DFT results

r²SCAN run on NaCl-type Ga0.75Sc0.25N with Al substituting 25% of the cations, stress-free, one quasi-random Ga24Sc12Al12N48 cell finished: a = 4.259 Å
r²SCAN run on polar orthorhombic (Pca21) Hf0.5Zr0.5O2 with Al on 6.25% of the cation sites, Ge on 3.12% of the cation sites and compensating vacancies on 1.56% of the O sites, stress-free, one quasi-random Zr15Hf14Al2GeO63 cell (remark: not checked against measurements) finished: a = 5.272 Å, lattice constant b = 5.010 Å, cell parameter c = 5.062 Å
r²SCAN run on YCu2Si2 (I4/mmm) finished: lattice constant a = 3.9634 Å, cell parameter along the c axis = 9.9124 Å
GGA-PBEsol run on Ca-substituted perovskite BaTiO3 (7 Ca on Ba sites per 8 formula units), one quasi-random cell, stress-free, space group Pm, pseudocubic axes a ≤ b ≤ c (remark: not checked against measurements) finished: lattice constant a = 3.816 Å, lattice parameter b = 3.855 Å, unit-cell edge length c = 3.871 Å, volume per f.u. = 56.94 Å3, mean metal–anion–metal bridging angle between octahedra = 156.5 °, largest absolute difference between a cell angle and 90° = 0.2 °
r2SCAN+rVV10 run on w-Al0.67Sc0.33N:(Mg,O) with Mg substituting 8.33% of cations and O substituting 8.33% of anions, stress-free, one quasi-random Al28Sc16Mg4N44O4 cell (remark: not checked against measurements) finished: a = 3.292 Å, cell parameter c = 4.944 Å
LDA run on GaN (wurtzite), Gd content 33.3% of cation sites, (0001) film at +1% biaxial strain, one quasi-random Ga32Gd16N48 cell (remark: not checked against measurements) finished: a = 3.407 Å, cell parameter c = 5.241 Å
r²SCAN run on HfO2:Si (Pca2₁, Si on 6.25% of cation sites), (001) film at -3% biaxial strain, one quasi-random Hf30Si2O64 cell (remark: not checked against measurements) finished: a = 5.139 Å, lattice constant b = 4.847 Å, cell parameter c = 5.145 Å
r²SCAN run on rutile PtO2 (remark: the lattice has imaginary phonons at 295 K in one or more functionals) finished: lattice constant a = 4.537 Å, cell parameter along the c axis = 3.179 Å; vs experiment: a = 4.485, c = 3.13 Å (powder)
r2SCAN+rVV10 run on TiO2 in its anatase form, (001) film clamped to the lattice of CaRuO3, space group I41/amd, the ideal anatase cell's axes a ≤ b (remark: not checked against measurements) finished: lattice constant a = 3.816 Å, lattice parameter b = 3.816 Å, unit-cell edge length c = 9.382 Å, volume per f.u. = 34.16 Å3
LDA run on zb-Al0.75Sc0.25N:Zr with Zr on 18.8% of cation sites and compensating cation vacancies on 6.25%, stress-free, one quasi-random Al24Sc12Zr9N48 cell (remark: not checked against measurements) finished: a = 4.570 Å
GGA-PBEsol run on layered hexagonal (held flat) Al0.83Sc0.17N with In on 8.33% of the cation sites, stress-free, one quasi-random Al36Sc8In4N48 cell (remark: not checked against measurements) finished: a = 3.402 Å, cell parameter c = 4.288 Å
r²SCAN run on zb-GaN:Hf with Hf on 18.8% of cation sites and compensating cation vacancies on 6.25%, stress-free, one quasi-random Ga36Hf9N48 cell (remark: not checked against measurements) finished: a = 4.575 Å
r²SCAN run on orthorhombic YPtSi (Pnma), axes b < a < c finished: lattice constant a = 7.017 Å, lattice parameter b = 4.275 Å, cell parameter along the c axis = 7.448 Å
LDA run on wurtzite AlN with Zn on 16.7% of the cation sites and Zr on 16.7% of the cation sites, (0001) film at -2% biaxial strain, one quasi-random Al32Zn8Zr8N48 cell (remark: not checked against measurements) finished: a = 3.136 Å, cell parameter c = 5.108 Å
r²SCAN run on cubic Pt7Cu (Fm-3m) finished: lattice constant a = 7.808 Å; vs experiment: a = 7.789 Å (diffraction)
LDA run on RP Ba3Hf2O7, (001) film at +2% biaxial strain, space group Cmcm, the ideal Ruddlesden-Popper cell's axes a ≤ b (remark: not checked against measurements; functionals give different space groups) finished: lattice constant a = 4.206 Å, lattice parameter b = 4.206 Å, unit-cell edge length c = 21.179 Å, volume per f.u. = 187.33 Å3, mean metal–anion–metal bridging angle between octahedra = 175.9 °
GGA-PBEsol run on NaCl-type Al0.67Sc0.33N with B substituting 16.7% of the cations, stress-free, one quasi-random Al24Sc16B8N48 cell (remark: not checked against measurements) finished: a = 4.239 Å
GGA-PBEsol run on rutile TiO2 with 2 Al for Ti and 1 O vacancy in 16 formula units, lowest arrangement found, (101) film at -2% biaxial strain, space group P1, the ideal rutile cell's axes (remark: not checked against measurements; the rutile cell can't hold a distortion that may lower it; for one orientation of the dopants) finished: lattice constant a = 4.533 Å, lattice parameter b = 4.488 Å, unit-cell edge length c = 2.948 Å, volume per f.u. = 29.97 Å3, largest absolute difference between a cell angle and 90° = 1.8 °
r2SCAN+rVV10 run on (Ca, Ta) co-doped layered hexagonal AlN with 33.3% Ca and 16.7% Ta on the cation sites, layers held flat, stress-free, one quasi-random Al24Ca16Ta8N48 cell (remark: not checked against measurements) finished: a = 3.638 Å, cell parameter c = 4.376 Å
r2SCAN+rVV10 run on zinc blende GaN with Zn on 8.33% of the cation sites and Zr on 8.33% of the cation sites, stress-free, one quasi-random Ga40Zn4Zr4N48 cell (remark: not checked against measurements) finished: a = 4.538 Å
r2SCAN+rVV10 run on layered hexagonal (held flat) AlN with Zn on 33.3% of the cation sites and V on 16.7% of the cation sites, stress-free, one quasi-random Al24Zn16V8N48 cell (remark: not checked against measurements) finished: a = 3.320 Å, cell parameter c = 4.352 Å
r²SCAN run on SrAg2Si2 (I4/mmm) finished: lattice constant a = 4.386 Å, cell parameter along the c axis = 10.497 Å; vs experiment: a = 4.38, c = 10.48 Å (diffraction)
r²SCAN run on HfO2:Zn (Pca2₁, 9.38% cation-site substitution, 4.69% of O sites vacant for charge balance), stress-free, one quasi-random Hf29Zn3O61 cell (remark: not checked against measurements) finished: a = 5.204 Å, lattice constant b = 5.030 Å, cell parameter c = 5.065 Å
LDA run on perovskite SrTiO3 with 1 In for Ti and 1 interstitial H in 4 formula units, lowest arrangement found, stress-free, space group P1, pseudocubic axes a ≤ b ≤ c (remark: not checked against measurements) finished: lattice constant a = 3.832 Å, lattice parameter b = 3.896 Å, unit-cell edge length c = 4.049 Å, volume per f.u. = 60.44 Å3, mean metal–anion–metal bridging angle between octahedra = 165.3 °, largest absolute difference between a cell angle and 90° = 0.3 °
GGA-PBEsol run on Al0.75Sc0.25N (wurtzite), Y content 8.33% of cation sites, (0001) film at +2% biaxial strain, one quasi-random Al32Sc12Y4N48 cell (remark: not checked against measurements) finished: a = 3.356 Å, cell parameter c = 4.878 Å
GGA-PBEsol run on polar orthorhombic (Pca21) ZrO2 with Ce on 6.25% of the cation sites, (111) film at +2% biaxial strain, one quasi-random Zr30Ce2O64 cell (remark: not checked against measurements) finished: a = 5.318 Å, lattice constant b = 5.121 Å, cell parameter c = 5.131 Å
r²SCAN run on Nd-doped zinc-blende GaN (16.7% of cations replaced), stress-free, one quasi-random Ga40Nd8N48 cell (remark: not checked against measurements) finished: a = 4.655 Å
GGA-PBEsol run on ZrO2:Lu (Pca2₁, 6.25% cation-site substitution, 1.56% of O sites vacant for charge balance), (001) film at -2% biaxial strain, one quasi-random Zr30Lu2O63 cell (remark: not checked against measurements) finished: a = 5.155 Å, lattice constant b = 4.960 Å, cell parameter c = 5.165 Å
GGA-PBEsol run on AlN in the flat-layer P6_3/mmc-type hexagonal structure (planarity imposed), 16.7% of cation sites occupied by Lu, clamped to the wurtzite phase's (0001) plane at +2% biaxial strain, one quasi-random Al40Lu8N48 cell (remark: not checked against measurements) finished: a = 3.278 Å, cell parameter c = 4.447 Å
LDA run on wurtzite AlN with Zn on 16.7% of the cation sites and Ge on 16.7% of the cation sites, stress-free, one quasi-random Al32Zn8Ge8N48 cell (remark: not checked against measurements) finished: a = 3.109 Å, cell parameter c = 5.027 Å
r2SCAN+rVV10 run on Ba-substituted perovskite SrTiO3 (6 Ba on Sr sites per 8 formula units), one quasi-random cell, stress-free, space group Cm, pseudocubic axes a ≤ b ≤ c (remark: not checked against measurements) finished: lattice constant a = 3.973 Å, lattice parameter b = 3.980 Å, unit-cell edge length c = 3.980 Å, volume per f.u. = 62.93 Å3, mean metal–anion–metal bridging angle between octahedra = 173.0 °, largest absolute difference between a cell angle and 90° = 0.1 °
LDA run on La-doped zinc-blende Al0.67Sc0.33N (16.7% of cations replaced), stress-free, one quasi-random Al24Sc16La8N48 cell (remark: not checked against measurements) finished: a = 4.665 Å